{"compound": "InSnSb", "space_group": "P3m1", "system": "-0.75% strain applied along the [0001] axis", "method": "hybrid DFT (HSE06)", "remark": "doubtful", "mean Fermi velocity ⟨v_F⟩ [10⁵ m/s]": 10.13}
{"compound": "RbBaP", "space_group": "P63/mmc", "method": "MACE-MPA-0 (machine-learned potential)", "lowest ω_opt(Γ) (< 0 if imaginary) [1/cm]": 33.55}
{"compound": "AgHg2BSe2S2", "space_group": "Pmn21", "method": "DFT (PBEsol)", "polycrystalline longitudinal elastic wave velocity v_l [km/s]": 3.635, "v_t (polycrystal) [km/s]": 1.722, "Θ_D (elastic) [K]": 206.6}
{"compound": "CuCrO2", "space_group": "Cmcm", "system": "+3% uniaxial strain along [100]", "method": "B3PW91", "maximum site-projected spin moment [Bohr magnetons]": 2.835, "measured": "unstrained CuCrO2 (R-3m): ordered moment 2.8 μB (single crystal, for Cr, 5 K, neutron diffraction)"}
{"compound": "Zn4SSe2Te", "space_group": "P-4m2", "method": "PET-MAD-S 1.6 (machine-learned potential)", "modulus of rigidity (Hill average) [GPa]": 30.34, "VRH Young's modulus [GPa]": 77.86, "c11 [GPa]": 107.3, "c12 [GPa]": 26.32, "c13 [GPa]": 47.03, "c33 [GPa]": 83.81}
{"compound": "TeAsCl", "space_group": "P63mc", "method": "HSE06+D3", "unit-cell edge length a [Å]": 3.870, "unit-cell parameter c [Å]": 12.38, "ρ_calc [g/cm³]": 4.922, "average nearest-neighbor distance [Å]": 2.744, "shortest Te–neighbor distance in the first coordination shell [Å]": 2.737, "maximum distance from Te to its first-shell neighbors [Å]": 2.737}
{"compound": "BaIn2Se4", "space_group": "I422", "method": "hybrid DFT (HSE06)", "formation energy per atom [eV/atom]": -1.18}
{"compound": "Ge3Sn11", "space_group": "R3m", "method": "DFT (PBEsol)", "formation energy per atom [eV/atom]": 0.04}
{"compound": "Zr2TiGa", "space_group": "P4/mmm", "method": "DFT (r2SCAN)", "electronic density of states near the Fermi level (within about 0.2 eV) [states/eV per atom]": 0.839, "mean Fermi velocity ⟨v_F⟩ [10⁵ m/s]": 2.882, "ħω_p (directional average) [eV]": 3.891, "unscreened plasma energy in the basal plane [eV]": 3.938, "bare c-axis plasma frequency ω_p,c [eV]": 3.796, "ρ_0λ averaged over transport directions [10⁻¹⁶ Ω m²]": 12.35}
{"compound": "La2CrMoO8", "space_group": "C2", "system": "+3% strain applied along the [001] axis", "method": "hybrid DFT (HSE06)", "calculated electronic band gap [eV]": 2.36}
{"compound": "SrNiSi", "space_group": "P4/nmm", "method": "DFT (PBEsol)", "remark": "without LO-TO splitting", "highest phonon wavenumber at q = 0 (without LO–TO splitting) [1/cm]": 360}
{"compound": "ErCoZn", "space_group": "Imma", "method": "DFT (r2SCAN)", "remark": "doubtful: it relaxed to a cell whose proportions differ from the given one's by over 8%", "cell volume per atom [A^3/atom]": 16.7}